Computed values

r²SCANh run on SrTa2O6 (P4/mmm, No. 123), (001) biaxial strain, ε = +2% finished: theoretical lowest direct bandgap = 4.004 eV, median photon energy hν for optical transitions = 8.203 eV; vs measured: unstrained SrTa2O6 (orthorhombic, Pnma): band gap = 4.4 eV
mBEEF run on C3H6N10O3 (P1, No. 1) (remark: doubtful) finished: conduction-band effective mass = 6.35 m_e
HSE06+D3 run on C11H7N (P21, No. 4), external pressure of 1.5 GPa finished: cell volume per atom = 9.2 A^3/atom; vs measured: C11H7N (P21) at ambient pressure: volume = 10.20 Å³/atom (100 K, diffraction)
SevenNet-0 (machine-learned potential) run on V2Mo (P63/mmc) finished: C44 = 35.34 GPa, VRH Poisson's ratio = 0.443, polycrystalline longitudinal sound velocity = 5.728 km/s, shear sound speed (polycrystalline) = 1.831 km/s, Debye temperature ΘD from the average sound velocity = 256.3 K